DFT results

Crystal & Symmetry & Theory & Remark & Result & expt. \\
\hline
tetragonal Cu3 Fe8 Mg1 O16 & P$\bar{4}$m2 & r2SCAN+U & - & largest atomic moment 4.01 μB; magnetisation 1.44 T; lead of parallel spins over the best other order -46 meV per magnetic atom & Mg0.25Cu0.75Fe2O4 (alloy): saturation magnetisation = 0.177 T \\
hexagonal C2 Cr4 Ge1 In1 & P6$_{3}$/mmc & DFT (r2SCAN) & - & largest atomic moment 2.08 μB; magnetisation 0.02 T; size of the spin polarisation at Fermi level 1 %; lead of parallel spins over the best other order -79 meV per magnetic atom & - \\
tetragonal Mn8 Sn5 Ti7 & I4/m & DFT (r2SCAN) & - & largest atomic moment 3.54 μB; magnetisation 0.59 T; size of the spin polarisation at Fermi level 42 % & - \\
orthorhombic Co1 Nb1 W1 & Imma & DFT (r2SCAN) & - & largest atomic moment 1.46 μB; magnetisation 0.00 T; size of the spin polarisation at Fermi level 0.00 %; lead of parallel spins over the best other order -28 meV per magnetic atom & - \\
Co2Al2S5 & C2 & r2SCAN+rVV10 & the magnetic order is undecided & largest atomic moment 2.36 μB; magnetisation 0.20 T; lead of parallel spins over the best other order -96 meV per magnetic atom & - \\
cubic Co3 O12 Rb1 Ru4 & Im$\bar{3}$ & DFT (r2SCAN) & - & largest atomic moment 1.86 μB; magnetisation 0.00 T; size of the spin polarisation at Fermi level 100 % & - \\
triclinic Al1 Cr1 Ge1 Se5 & P$\bar{1}$ & r2SCAN+rVV10 & the magnetic order is undecided & largest atomic moment 2.95 μB & - \\
monoclinic Ge2 O5 Pd3 & C2/m & DFT (r2SCAN) & the magnetic order is undecided & largest atomic moment 0.40 μB; magnetisation 0.08 T; size of the spin polarisation at Fermi level 39 %; lead of parallel spins over the best other order 0.0 meV per magnetic atom & - \\
orthorhombic Gd1 O4 Ru1 & Pca2$_{1}$ & DFT (r2SCAN) & - & largest atomic moment 6.83 μB; magnetisation 0.00 T; lead of parallel spins over the best other order -80 meV per magnetic atom & - \\
tetragonal O4 Ta1 Ti1 & I4$_{1}$/a & r2SCAN+U & - & largest atomic moment 0.69 μB; magnetisation 0.00 T; lead of parallel spins over the best other order -2 meV per magnetic atom & - \\
Al2RhO5 & C2/c & DFT (r2SCAN) & the magnetic order is undecided & largest atomic moment 0.40 μB; magnetisation 0.13 T; size of the spin polarisation at Fermi level 24 %; lead of parallel spins over the best other order 0.0 meV per magnetic atom & - \\
rhombohedral Ge1 In2 Ni1 O6 & R3 & r2SCAN+U & the magnetic order is undecided & largest atomic moment 1.70 μB; magnetisation 0.21 T; lead of parallel spins over the best other order 0.0 meV per magnetic atom & - \\
monoclinic N4 Nb2 Ni1 & C2/m & DFT (r2SCAN) & the magnetic order is undecided & largest atomic moment 0.31 μB; magnetisation 0.03 T; size of the spin polarisation at Fermi level 7 %; lead of parallel spins over the best other order 0.0 meV per magnetic atom & - \\
orthorhombic Nb1 O2 & Pbca & DFT (r2SCAN) & the magnetic order is undecided & largest atomic moment 0.44 μB; magnetisation 0.00 T; size of the spin polarisation at Fermi level 0.00 %; lead of parallel spins over the best other order -1.1 meV per magnetic atom & - \\
monoclinic Mn2 Sc2 Se5 & C2/m & r2SCAN+rVV10 & - & largest atomic moment 4.35 μB; magnetisation 0.00 T; lead of parallel spins over the best other order -95 meV per magnetic atom & - \\
monoclinic Cr1 F7 Sn1 & P2$_{1}$ & r2SCAN+U+rVV10 & the magnetic order is undecided & largest atomic moment 2.40 μB; magnetisation 0.33 T; lead of parallel spins over the best other order 0.0 meV per magnetic atom & - \\
ScOsO4 & P21/c & DFT (r2SCAN) & - & largest atomic moment 1.18 μB; magnetisation 0.00 T; lead of parallel spins over the best other order -203 meV per magnetic atom & - \\
hexagonal Ba5 Mo2 O15 Tc3 & P6$_{3}$/mmc & SCAN & - & largest atomic moment 1.40 μB; magnetisation 0.00 T; size of the spin polarisation at Fermi level 0.00 % & - \\
hexagonal Ga3 Os1 U2 & P6$_{3}$/mmc & DFT (r2SCAN) & - & largest atomic moment 2.48 μB; magnetisation 0.60 T; size of the spin polarisation at Fermi level 78 %; lead of parallel spins over the best other order 41 meV per magnetic atom & - \\
ScCo2Sn & I4/mmm & DFT (r2SCAN) & - & largest atomic moment 1.02 μB; magnetisation 0.21 T; size of the spin polarisation at Fermi level 27 %; lead of parallel spins over the best other order 9 meV per magnetic atom & ScCo2Sn (Fm-3m): saturation moment per atom = 0.255 μB (at 4.2 or 5 K); ScCo2Sn (Fm-3m): ordered moment = 0.55 μB (for Co, magnetization at 5 K) \\
orthorhombic Be4 Mn4 Nb3 Sc1 & Pmm2 & DFT (r2SCAN) & - & largest atomic moment 2.85 μB; magnetisation 0.00 T; size of the spin polarisation at Fermi level 0.00 % & - \\
CoAu2Mo2Te5 & P21/m & r2SCAN+rVV10 & the magnetic order is undecided & largest atomic moment 2.04 μB; lead of parallel spins over the best other order -15 meV per magnetic atom & - \\
orthorhombic Mo2 Ni1 O6 & Pbcn & r2SCAN+U & the magnetic order is undecided & largest atomic moment 1.69 μB; size of the spin polarisation at Fermi level 100 %; lead of parallel spins over the best other order -9 meV per magnetic atom & - \\
rhombohedral Fe1 Mg1 Ni1 O6 Ru1 & R3 & DFT (r2SCAN) & - & largest atomic moment 3.83 μB; magnetisation 0.69 T; lead of parallel spins over the best other order -146 meV per magnetic atom & - \\